Calculated properties

| Crystal | Space group | System | lab value | Method | Result |
|---|---|---|---|---|---|
| FeNiP | P-62m | - | - | DFT (r2SCAN) | maximum local magnetic moment 2.65 Bohr magnetons; spin polarization ratio at the Fermi energy (absolute value) 8 % |
| MnFe2As3 | P63/mcm | - | - | DFT (r2SCAN) | maximum local magnetic moment 3.19 Bohr magnetons; magnetization 0.00 T; spin polarization ratio at the Fermi energy (absolute value) 0.0 %; energy of the lowest non-ferromagnetic order relative to the ferromagnetic state -66 meV per magnetic atom |
| TiCu4Be | P63mc | - | - | DFT (r2SCAN) | calculated band gap 0.0 eV |
| half-Heusler TaCoSn | - | - | - | DFT (r2SCAN) | bulk modulus B0 180 GPa |
| Na4FeAu3O8 | C2/m | - | - | r2SCAN+U | maximum local magnetic moment 2.70 Bohr magnetons; magnetization 0.00 T; energy of the lowest non-ferromagnetic order relative to the ferromagnetic state -26 meV per magnetic atom |
| Au4Zn | I4/m | - | - | DFT-PBE | cell volume per atom 17 Å^3/atom |
| Ni8Ir6Be15 | Fm-3m | - | - | the learned potential PET-OMATPES, at its own relaxed structure and not DFT's | equilibrium volume predicted by a machine-learned interatomic potential 9.51 Å^3/atom; formation energy ΔEf with structures relaxed and evaluated by a machine-learned interatomic potential -0.402 eV per atom; ML-potential decomposition energy (negative if stable, all structures relaxed with the same potential) 178 meV per atom |
| NaLu3O5 | Cm | - | - | r2SCAN+rVV10 | calculated band gap 4.4 eV |
| CuRhS2 | P3m1 | - | - | hybrid DFT (HSE06) | calculated band gap 0.9 eV |
| BaRh3Pb2 | P6/mmm | - | - | DFT (r2SCAN) | calculated density 10.71 g/cm^3; energy relative to the most stable decomposition products 36 meV per atom; atomization energy per atom 4.31 eV per atom; total DOS at the Fermi energy 0.38 per eV per atom |
| HgNiF5 | Immm | - | - | r2SCAN+U | formation energy -1.7 eV per atom |
| Fe2Mo3O8 | R3m | - | Fe2Mo3O8 (hexagonal polar, P63mc): ordered moment 4.61 μB (for Fe, 1.7 K, neutron powder diffraction) | r2SCAN+U | maximum local magnetic moment 3.43 Bohr magnetons; magnetization 0.00 T; energy of the lowest non-ferromagnetic order relative to the ferromagnetic state -13 meV per magnetic atom |
| CeFe8Ni4 | I4/mmm | - | - | DFT-PBEsol | log₁₀ T_Kondo (in K) 3.9; probability of the Ce 4f⁰ configuration (Kondo model) 45 %; average 4f hybridisation strength Δ in the 3 eV window just below EF 206 meV |
| γ-Fe2SiO4 | Fd-3m | pH: 7 | - | a Pourbaix diagram (r2SCAN+U, with tabulated energies of ions and oxides) | Pourbaix decomposition energy at pH 7 and 1.23 V 0.34 eV per atom; dissolved plus gaseous atom fraction on an O- and H-free basis (pH = 7, E = 1.23 V) 33 %; V(O-containing solid products)/V(parent) at pH 7, E = 1.23 V 0.7 |
| NiVO3 | P-1 | u: 9.0, double counting: following, kelvin: 600 | - | PBEsol+DMFT at 600 K with U = 9 eV | minimum of the magnetic-ion character at the VBM and at the CBM (DMFT, 0 if gapless or if the gap is set by a wide band) 81 % |
| indium(III) fluoride | R-3c | - | band gap 8.2 eV | hybrid DFT (HSE06) | calculated smallest direct gap 6.51 eV |
| Mg5SiSb2 | I-4m2 | - | - | r2SCAN+rVV10 | formation energy -0.4 eV per atom |
| Cs4Sn3Br12 | R-3m | temperature: 300, doping: 20 | - | scattering in proportion to the density of states in r2SCAN with spin-orbit coupling | Seebeck coefficient α with DOS-proportional scattering at an n-type carrier density of 10²⁰ cm⁻³ and 300 K -95 uV/K; p-type Seebeck coefficient S (10²⁰ cm⁻³, 300 K, DOS-proportional scattering) 177 uV/K |
| NaTlS | R-3m | - | - | r2SCAN+rVV10 | net magnetic moment μ 0.0 μB per atom |
| Mn5VO8 | Cm | - | - | r2SCAN+U | cell volume per atom 11 Å^3/atom |
| K2WF7 | P1 | - | - | r2SCAN+U | formation energy -3.0 eV per atom |
| Co3Ni | P63/mmc | - | - | DFT-PBE | formation energy 0.0 eV per atom |
| Cs5Co2O7 | Cmce | - | - | r2SCAN+U | calculated density 4.48 g/cm^3; energy relative to the most stable decomposition products 68 meV per atom |
| Li2AgF5 | C2/c | - | - | r2SCAN+rVV10 | bulk modulus B0 42 GPa |
| YCo4Ni | P6/mmm | transition: Curie | - | PBE force theorem | Curie-Weiss temperature ΘCW from force-theorem exchange parameters 1166 K; magnon bandwidth from the magnetic force theorem 501 meV; magnon stiffness calculated with the force theorem 632 meV Å² |
| CPNBr2 | P21 | - | - | r2SCAN+D4 | formation energy 0.1 eV per atom |
| ZrFe4Co6Cu | P4/mmm | - | - | DFT-PBE | cell volume per atom 12 Å^3/atom |
| LaTa3O9 | P4/mmm | - | LaTa3O9 (Pnma): volume 12.11 Å³/atom (diffraction) | DFT (r2SCAN) | cell volume per atom 14 Å^3/atom |
| spinel mercury chromium selenide | - | - | ordered moment 3 μB (for Cr, 2 K, saturation magnetization per Cr ion), net moment 0.857 μB/atom (give or take 0.1, at 2 K, by magnetometry, on a single crystal) | hybrid DFT (HSE06) | maximum local magnetic moment 3.03 Bohr magnetons; magnetization 0.44 T; energy of the lowest non-ferromagnetic order relative to the ferromagnetic state 16 meV per magnetic atom |
| Sr2ZnO2I2 | I4/mmm | - | - | r2SCAN+rVV10 | bulk modulus B0 36 GPa |
| KV2O4 | P21/m | - | - | r2SCAN+U | calculated density 3.58 g/cm^3; energy relative to the most stable decomposition products 25 meV per atom |
| MnCrVO6 | P42nm | - | - | r2SCAN+U | cell volume per atom 10 Å^3/atom |